Calculated properties

Calculations on CdAl₂SnO₆ (P6̄m2, No. 187) with PBEsol yield a N(E) within ~0.2 eV of EF of 0.111 states/eV per atom.
Calculations on SnSi₁₁ (C2, No. 5) with PET-OMat-S (machine-learned potential) yield a heat of formation of 0.0 eV/atom.
With BLYP, we obtain for a sheet of InSbTe3 (+3% biaxial strain in its plane) a work function Φ of 4.9 eV.
Calculations on CeO (Fm-3m) with PBEsol yield an average Fermi velocity of 1.959 10⁵ m/s.
Calculations on BaSrPt2O6 (P-6m2) with r2SCAN yield a unit-cell parameter a of 5.563 Å, a cell length c of 5.513 Å, a calculated density of 7.991 g/cm³, an avg. NN distance rNN of 2.187 Å, a shortest Sr nearest-neighbour distance of 2.784 Å and a maximum first-shell Sr–neighbour separation r_max of 2.784 Å.
Calculations on VSnS₄ (P3̄m1, No. 164) (uniaxially strained by +2% along [11̄00]) with PBE+D3(BJ) yield a net spin moment of 0.2 μ_B/atom.
Calculations on AlAsO₄ (P3₂21, No. 154) with PBEsol yield an incompressibility of 30 GPa. When it is measured, the bulk modulus is 36 GPa (trigonal).
With PBE+U, we obtain for RbK₂CrO₃ (C2/m, No. 12) a max. atomic spin moment ms of 2.820 μB.
With PBE, we obtain for BaSrPt₁₀ (P6/mmm, No. 191) (+2% (0001) biaxial strain) a strain along the (0001) plane normal of -1.544 %.
With SevenNet-l3i5 (machine-learned potential), we obtain for HfZr (P6̄m2, No. 187) (remark: without LO-TO splitting) a highest-frequency Γ mode without LO–TO splitting of 102 cm⁻¹.
With LDA, we obtain for HfSiTe (P4/nmm, No. 129) (uniaxially strained by -1.5% along [110]) a N(E) within ~0.2 eV of EF of 0.194 states/eV per atom.
Calculations on epsilon-Fe2N-type W₂C with PBE yield a N(E) within ~0.2 eV of EF of 0.575 states/eV per atom.
With MACE-MPA-0 (machine-learned potential), we obtain for Na (Im3̄m, No. 229) a modulus of rigidity (Hill average) of 2.60 GPa, a modulus of elasticity (Hill average) of 6.97 GPa, an elastic tensor component C11 of 8.15 GPa, an elastic tensor component C12 of 6.91 GPa, an elastic tensor component C44 of 6.02 GPa and a Poisson's ratio from the Hill-averaged bulk and shear moduli of 0.341. As measured, Na (Im-3m) has a shear modulus of 1.7 GPa (295 K, acoustic), a Young's modulus of 6.8 GPa (bcc), a C11 of 7 GPa (bcc, single crystal, 298 K), a C12 of 6.3 GPa (single crystal, 298 K), a C44 of 4.3 GPa (single crystal, 298 K) and a Poisson's ratio of 0.315.
With r2SCAN, we obtain for CsCl-type MgRh (Pm-3m) (remark: doubtful) a N(E) within ~0.2 eV of EF of 0.485 states/eV per atom.
With HSE06@PBE, we obtain for W₂Se₃Te (P3m1, No. 156) (uniaxially strained by -3% along [112̄0]) a calculated Eg of 1.3 eV.
With SevenNet-l3i5+D3(BJ) (machine-learned potential), we obtain for SbSeS (C2/m, No. 12) an average volume per atom of 24 Å³/atom.